Computed values

Nb2SSe2Te in P3m1 (P3m1 order with 31% unlike pairs) was studied in r2SCAN+D3(BJ), where its cell parameter a equals 3.481 Å, its length of lattice vector c equals 12.92 Å, its mass density equals 6.168 g cm⁻³ and its average distance from each atom to its closest neighbor equals 2.587 Å.
Ga4N3As in P3m1, no. 156 was studied in DFT (LDA), where its ΔEf equals -0.43 eV/atom.
ordered In0.5Ga0.5Se0.75Te0.25 in P3m1, no. 156 (+2.25% [11-20]/[1-100] shear strain) was studied in PBE+D3(BJ), where its calculated band gap equals 0.00 eV.
Within PET-OMat-S (machine-learned potential), LuBa2Cu3O6 in P4/mmm is found to have a mean atomic volume of 15.0 A^3/atom. As measured, it has a volume of 14.55 Å³/atom (diffraction).
Within PBE+D3, BaAs2 in P6/mmm, no. 191 is found to have a mean atomic volume of 28.3 A^3/atom. In the lab, BaAs2 (Pc) shows a volume of 28.99 Å³/atom (diffraction).
Within DFT-r2SCAN, SnZrPb2O6 in Amm2, no. 38 (remark: doubtful: it includes the strain energy of another functional's geometry) is found to have a ΔEf of -2.18 eV/atom.
Within DFT-r2SCAN, ordered GaP0.5As0.5 in P3m1, no. 156 is found to have a calculated band gap of 1.26 eV. In experiments on GaP0.5As0.5 (alloy, F-43m), the band gap is 2.05 eV.
Cu2Mn2AsBi in P4mm, no. 99 was studied in SevenNet-l3i5 (machine-learned potential), where its K0 equals 53 GPa.
Within DFT-PBE, Mn2GaAl2Pb in P4mm is found to have a ΔEf of 0.04 eV/atom.
CoFe in R-3m, no. 166 was studied in DFT-PBEsol (remark: doubtful), where its density of states within about 0.2 eV of the Fermi energy equals 1.115 states/eV per atom and its spin polarization near the Fermi level equals -54.35 %.
Within DFT (LDA), ordered Sn0.5Ge0.5O in P4mm, no. 99 is found to have an electron effective mass of 0.24 m0.
Within DFT-PBE, ordered Ta0.5Nb0.5As0.5P0.5 in Imm2, no. 44 (remark: doubtful: the k-mesh, or the interpolation on it, may be too coarse) is found to have a density of states within about 0.2 eV of the Fermi energy of 0.149 states/eV per atom.
Within DFT (LDA), DyY in Pm-3m (remark: not the ground state) is found to have a calculated band gap of 0.00 eV.
Within DFT-PBEsol, Li2RhAl in F-43m is found to have a density of states within about 0.2 eV of the Fermi energy of 0.328 states/eV per atom, an average Fermi velocity of 7.884 10⁵ m/s, a ħω_p (directional average) of 6.567 eV and a direction-averaged ρλ of 9.526 10⁻¹⁶ Ω m².
Within PBE+U, Fe6GdGe5Si in Cmcm, no. 63 is found to have a cell parameter a of 8.137 Å, a b-axis length of 17.63 Å and a length of lattice vector c of 5.097 Å.
Within MACE-MPA-0 (machine-learned potential), SnGe6C in Pm, no. 6 is found to have a mean atomic volume of 21.4 A^3/atom.
rock-salt thallium bromide was studied in DFT-PBE, where its calculated band gap equals 2.31 eV. In experiments on TlBr (Pm-3m), the band gap is 2.7 eV.
Within rigid-ion Morse (force field), MgZnO2 in P3m1 (P3m1 order with 12% unlike pairs) is found to have a mean atomic volume of 11.8 A^3/atom.
Within DFT-HSE06, a sheet of WMoS4 (+2% uniaxial strain in its plane, at right angles to a shortest lattice vector) is found to have a calculated band gap of 2.26 eV.
Within DFT-PBEsol, NiPd3Co4 in Amm2, no. 38 (-2% equibiaxial strain in (001)) is found to have a maximum distance from Pd to its first-shell neighbors of 2.835 Å and an out-of-plane strain ε⊥ for the (001) orientation of 2.030 %.
Within DFT-r2SCAN, TiFe2BaO6 in R3, no. 146 (uniaxial strain ∥ [0001]: -1%) is found to have a calculated minimum direct band gap of 1.601 eV.
Within DFT-PBE, AlGaO3 in R-3, no. 148 (uniaxial strain ∥ [0001]: +1.2%) is found to have a hole effective mass mh* harmonically averaged over directions of 1.696 m0, an energy difference ΔE with respect to the unstrained lattice of 1.269 meV/atom and a tension-positive uniaxial stress of 3.942 GPa.
InV2O4 in I41/amd, no. 141 was studied in DFT-r2SCAN, where its highest spin moment of any atom equals 2.180 μ_B.
Within DFT-r2SCAN, InAl5P4As2 in Cm, no. 8 is found to have a calculated minimum direct band gap of 2.168 eV.
zirconium nitride iodide (ZrNI) in R-3m, no. 166 (-1.5% equibiaxial strain in (0001)) was studied in rev-vdW-DF2, where its hole effective mass mh* harmonically averaged over directions equals 0.566 m0, its energy difference ΔE with respect to the unstrained lattice equals 6.532 meV/atom and its half-trace of the in-plane stress tensor (compression negative) equals -3.385 GPa.
Within PBEsol+U, indium vanadate (InVO4) in I41/a, no. 88 is found to have a calculated minimum direct band gap of 1.840 eV.
ZnK2H2Br2 in P4/mmm, no. 123 was studied in r2SCAN+D3(BJ), where its mass density equals 3.153 g cm⁻³, its average distance from each atom to its closest neighbor equals 2.459 Å, its cell parameter a equals 4.218 Å, its length of lattice vector c equals 9.040 Å and its mean Zn-site bond distance (CN = 4) equals 2.109 Å.
Within PBE+U, AlScCu2O4 in C2/m, no. 12 (remark: doubtful) is found to have a hole effective mass mh* harmonically averaged over directions of 3.863 m0.
ordered In0.5Ga0.25Al0.25P in P-4m2, no. 115 (-1% equibiaxial strain in (001)) was studied in DFT (LDA), where its electron effective mass equals 0.11 m0.
Y4Sc3GaN8 in P2/m was studied in DFT-PBEsol, where its calculated minimum direct band gap equals 0.162 eV.
Within PW91, Al2PtRh in P4/mmm, no. 123 (-0.75% equibiaxial strain in (001)) is found to have a mean atomic volume of 14.1 A^3/atom.
Within DFT-PBE, ordered Na0.75Li0.25FeO2 in P1, no. 1 is found to have a ΔEf of -1.55 eV/atom.